## B1 cadmium(II) oxide, under 3 GPa
PET-OMat-S (machine-learned potential) results
remark: without LO-TO splitting
highest zone-center phonon frequency: 251 cm⁻¹
measured: CdO (rocksalt, Fm-3m) at ambient pressure: highest zone-centre phonon 262 cm⁻¹ (infrared measurements)